Computed values

With r2SCAN meta-GGA, we obtain for spinel CuCrTiS$_{4}$ (Imma) a volume of 17.5 Å³ per atom. Calculations on alpha-PtO$_{2}$ (P$\bar{3}$m1) with vdW-DF-C09 yield a computed band gap of 1.22 eV. As measured, PtO2 (P-3m1) has a band gap of 1.8 eV (nanostructure, quoted from Jin et al.). Calculations on GaIn$_{3}$N$_{4}$ (P3m1) with DFT (PBEsol) yield a lattice constant a of 3.442 Å and a lattice constant c of 11.22 Å. With HSE06@PBE, we obtain for α-cristobalite SiO$_{2}$ a computed smallest direct gap of 7.462 eV. In experiments on SiO2 (P42/mnm), the optical gap is 8.75 eV (single crystal, 290 K, optical absorption threshold). Calculations on the (001) surface plane of C11b MoSi$_{2}$ (11.7 Å thin film) with SevenNet-l3i5 (machine-learned potential) yield a surface energy of 1.68 J/m². Calculations on PbSi$_{2}$Ge$_{3}$ (Pmn2$_{1}$) with DFT (PBE) yield a volume of 25.2 Å³ per atom. Calculations on CdZrO$_{3}$ (R3c) with DFT (PBEsol) yield a lattice constant a of 5.552 Å, a lattice constant c of 14.50 Å, a density of 6.476 g/cm³, a mean distance to the nearest neighbour of 2.090 Å and a mean distance from Zr to its 6 nearest neighbours of 2.108 Å. With PBE+D3(BJ), we obtain for Li$_{3}$As (P6/mmm) a formation energy of -0.56 eV per atom. As measured, Li3As (P63/mmc) has a formation enthalpy of -340 kJ/mol. With WC, we obtain for an indium atom occupying a titanium lattice site (site 2 of 2) in NbTi$_{3}$O$_{8}$ (Cmmm) (1-in-6 replacement) a density of states within about 0.4 eV of the Fermi level of 0.397 states/eV per atom. With PBE+D3(BJ), we obtain for a sulfur atom occupying a selenium lattice site (next to 2 Hf and 1 Sn) in HfSnSe$_{4}$ (P2/m) (1-in-16 replacement) a substitution energy of -0.42 eV. With PBE+D3(BJ), we obtain for the (11$\bar{2}$0) surface plane of MgCdZn$_{2}$S$_{4}$ (P3m1) (9.8 Å thin film) an ionization potential of 6.15 eV. With revPBE+D3(BJ), we obtain for Al$_{2}$B$_{3}$As$_{4}$P (Cm) (remark: doubtful: it includes the strain energy of another functional's geometry) an energy of mixing from Al2B3P5 and Al2B3As5 in the Cm structure of 12.70 meV/atom. Calculations on Sn substituting for In in Sc2InN3 (P-3m1) (1 in 6) with SevenNet-0+D3(BJ) (machine-learned potential) yield a substitution energy of 0.52 eV. With r2SCAN meta-GGA, we obtain for a gallium atom occupying a lead lattice site in alpha-PbO (P4/nmm) (1-in-16 replacement) (remark: doubtful: it includes the strain energy of another functional's geometry) a substitution energy of 0.36 eV. Calculations on CuAu-I-type Ga$_{2}$SbAs with DFT (PBEsol) yield a volume of 25.8 Å³ per atom. Calculations on the (11$\bar{2}$0) surface plane of TiAs (P6$_{3}$/mmc) (3.6 Å thin film) with DFT (PBE) (remark: doubtful: it includes the strain energy of another functional's geometry) yield a surface energy of 0.94 J/m².